Calculated properties

| compound | space group | system | functional | remark | result | measured |
|---|---|---|---|---|---|---|
| Bi8Te3 | R-3m | -1% (0001) biaxial strain | MACE-MPA-0 (machine-learned potential) | - | E(ε) − E(0) 0.949 meV per atom; mean in-plane stress σ∥ (positive = tensile) -0.424 GPa | - |
| Ni6Al5Ge | Cmmm | - | r²SCAN+rVV10 | - | electronic DOS in a window of about ±0.4 eV centered on the Fermi energy 0.383 states/eV per atom | - |
| Ni3CuAl2 | P3m1 | - | MS-PBEl | doubtful: it includes the strain energy of another functional's geometry | formation energy per atom -0.17 eV per atom | - |
| Zr10NbW | P-1 | - | PET-OMat-S (machine-learned potential) | - | lowest optical-branch frequency at the BZ center (negative for an imaginary mode) 36.06 cm-1 | - |
| NiCo2Sn2 | Pmma | - | LDA | - | magnetic moment per atom 0.00 μB per atom | - |
| LiCdInTe2Se | P1 | P1 order with 50% unlike pairs | vdW-DF-cx | doubtful: it includes the strain energy of another functional's geometry | energy difference ΔE with respect to the Cm ordered configuration 29.15 meV per atom | - |
| SrPdO3 | P63/mmc | - | PET-MAD-S 1.6 (machine-learned potential) | - | lowest optical-branch frequency at the BZ center (negative for an imaginary mode) -70.01 cm-1 | - |
| Si2C3 | C2/m | ε_[100] = +2%, uniaxial | GFN1-xTB (tight binding) | - | harmonic mean of the directional hole effective masses 0.404 mₑ; E(ε) − E(0) 3.524 meV per atom; σ_uniaxial (tensile > 0) 3.981 GPa | - |
| C6H7N3O3 | P21/c | (001) in-plane biaxial strain of +1.6%, no out-of-plane cell relaxation | r²SCAN+D3(BJ) | - | average nearest-neighbor distance ⟨dNN⟩ 1.130 angstrom; d_min(N–first shell) 1.027 angstrom; maximum first-shell N–neighbour separation r_max 1.036 angstrom | - |
| Ga6AlN3P4 | R3m | - | PET-OMat-S (machine-learned potential) | - | lowest optical-branch frequency at the BZ center (negative for an imaginary mode) 46.53 cm-1 | - |
| Sc2N3 | P-3m1 | - | OFR2 | - | mean atomic volume 11.5 Å³/atom | - |
| C10H7Sb3 | P-1 | - | r²SCAN+rVV10 | doubtful | electron band mass 0.67 mₑ | - |
| RuAg4Cu5 | P3m1 | - | PET-OMat-S (machine-learned potential) | - | stiffness matrix element C44 27.62 GPa; Voigt-Reuss-Hill Poisson ratio ν_VRH 0.366; polycrystalline P-wave velocity 4.245 km/s; polycrystalline transverse sound velocity 1.948 km/s; θD from elastic constants 268.0 K | - |
| Mg3Cd3Se4Te2 | P3m1 | - | EV93 | - | electron band mass 0.18 mₑ | - |
| C14H8S6 | P21/c | - | PBEsol+D3(BJ) | - | electron band mass 2.46 mₑ | - |
| BaSi7P10 | P1 | +0.8% biaxial strain in the (001) plane | HSE06 | - | cell length a 6.243 angstrom; b 8.190 angstrom; c 8.154 angstrom; density ρ 2.868 g/cm^3; average nearest-neighbor distance ⟨dNN⟩ 2.294 angstrom; d_min(P–first shell) 2.190 angstrom | BaSi7P10 (P1): a = 6.154, b = 8.042, c = 8.14 Å (single crystal, single-crystal X-ray diffraction, on the paper's own axes) |
| Y2Ir2Co | Immm | under an applied pressure of 15 GPa | WC | - | electronic DOS in a window of about ±0.2 eV centered on the Fermi energy 0.971 states/eV per atom; near-EF spin polarization -43.81 %; maximum site-projected spin moment 0.837 Bohr magnetons | - |
| CoNi3 | P-6m2 | +1.5% (0001) biaxial strain | PBEsol | doubtful: the average over energy may be far from the value at the Fermi level itself, and can even change the other way | electronic DOS in a window of about ±0.2 eV centered on the Fermi energy 1.442 states/eV per atom | - |
| Al4Zr2C5 | R-3m | -1.5% (10-10) biaxial strain | PBEsol | - | theoretical band gap 0.00 eV | - |
| Tl2SnF2Cl4 | C2/m | -2% (001) biaxial strain | r²SCAN+rVV10 | - | maximum first-shell Tl–neighbour separation r_max 2.928 angstrom; lattice strain Δd/d0 of the (001) planes 2.195 % | - |
| C2H6Cl5SeTa | Cmc21 | - | r²SCAN+D3(BJ) | - | mean atomic volume 17.2 Å³/atom | - |
| Ba2RuFeO6 | Fm-3m | - | PBEsol | - | cell length a 7.948 angstrom; density ρ 6.979 g/cm^3; average nearest-neighbor distance ⟨dNN⟩ 2.130 angstrom | - |
| K2Li2HfSe4 | C2/m | - | HSE06 | doubtful | harmonic mean of the directional hole effective masses 0.560 mₑ | - |
| Ca2BiTaO6 | Amm2 | - | WC | - | theoretical band gap 3.29 eV | - |